Simulation summary

[Hartree-Fock] orthorhombic Al2Ga3InSb6 in No. 21: cell volume per atom = 31 Å3/atom
[r²SCAN+rVV10] V2AlC MAX phase in P63/mmc: cell volume per atom = 12 Å3/atom
[LDA] tetragonal Li3NbO4 (lithium orthoniobate) in No. 139, -0.75% biaxial strain in the (110) plane: cell volume per atom = 8 Å3/atom [measured: unstrained Li3NbO4 (C2/m): volume 9.39 Å³/atom (20 K, diffraction)]
[r2SCAN] CsNa2Bi in Pmmn, at 6 GPa: cell volume per atom = 28 Å3/atom
[HSE06] rhombohedral AgSbF6 (silver hexafluoroantimonate) in No. 148: cell volume per atom = 20 Å3/atom [measured: AgSbF6 (Ia-3): volume 14.70 Å³/atom (diffraction)]
[MACE-MPA-0 (machine-learned potential)] monoclinic Al3Ti2W in No. 10: cell volume per atom = 16 Å3/atom
[PBEsol] chalcopyrite MgSiP2 in I-42d: cell volume per atom = 21 Å3/atom [measured: volume 20.65 Å³/atom (diffraction)]
[r2SCAN] cubic ordered Hf0.5Zr0.5Co2 in No. 216: cell volume per atom = 13 Å3/atom
[HISS] Au3Ag2In in P-6m2: cell volume per atom = 18 Å3/atom
[rigid-ion Morse (force field)] cubic GeO8Sr6 in No. 225: cell volume per atom = 17 Å3/atom
[LDA] GeFBr in C2/m: cell volume per atom = 22 Å3/atom
[GFN1-xTB (tight binding)] tetragonal AuNb8 in No. 139: cell volume per atom = 18 Å3/atom
[Stillinger-Weber (force field)] trigonal ordered ZnSe0.125Te0.875 in No. 156, -1% biaxial strain in the (10-10) plane: cell volume per atom = 27 Å3/atom
[PBEsol] rhombohedral Br6MgSn in No. 148, -1.5% biaxial strain in the (0001) plane: cell volume per atom = 27 Å3/atom
[LDA] Pd2AuSn in Fm-3m: cell volume per atom = 16 Å3/atom
[rev-vdW-DF2] hexagonal molybdenum ditelluride, -1% uniaxial strain along [0001]: cell volume per atom = 25 Å3/atom [measured: unstrained MoTe2 (P63/mmc): volume 24.96 Å³/atom (diffraction)]
[PBEsol] In6Se3S in Pm: cell volume per atom = 25 Å3/atom
[PBEsol] hexagonal yttrium oxysulfide: cell volume per atom = 16 Å3/atom
[HSE06] monoclinic AgBi3O6 in No. 10: cell volume per atom = 15 Å3/atom
[HSE06] orthorhombic CoFeGe4Mn2Y2 in No. 21: cell volume per atom = 18 Å3/atom
[PET-OMAD-S (machine-learned potential)] tetragonal AuTa in No. 129, -1.2% uniaxial strain along [100]: cell volume per atom = 17 Å3/atom
[PBEsol] HgScAu2Si2 in P-6m2, +3% biaxial strain in the (0001) plane: cell volume per atom = 18 Å3/atom
[PET-OMAD-S (machine-learned potential)] monoclinic ordered In0.25Ga0.25Al0.5N in No. 8: cell volume per atom = 12 Å3/atom
[rev-vdW-DF2] tetragonal BaSe3 (barium triselenide) in No. 127: cell volume per atom = 28 Å3/atom [measured: BaSe3 (P-421m): volume 28.15 Å³/atom (diffraction)]
[WC] HfZrAg2 in P4mm: cell volume per atom = 19 Å3/atom
[LDA] YCuC2 in Amm2: cell volume per atom = 12 Å3/atom
[HSE06] tetragonal CaIr2Zr2 in No. 139, +1.5% biaxial strain in the (001) plane: cell volume per atom = 23 Å3/atom
[PET-OMat-S (machine-learned potential)] cubic HRb3Te in No. 221: cell volume per atom = 37 Å3/atom
[SevenNet-0 (machine-learned potential)] rhombohedral AgGaLaNi in No. 160: cell volume per atom = 21 Å3/atom
[HSE06] anti-NiAs-type niobium nitride, +0.75% uniaxial strain along [1-100]: cell volume per atom = 10 Å3/atom [measured: unstrained NbN (P63/mmc): volume 10.55 Å³/atom (diffraction)]
[PBEsol] Ta2VSi2 in P4/mbm: cell volume per atom = 15 Å3/atom
[r²SCAN+rVV10] Y2NiZnSi2 in Pmm2, at 5 GPa: cell volume per atom = 18 Å3/atom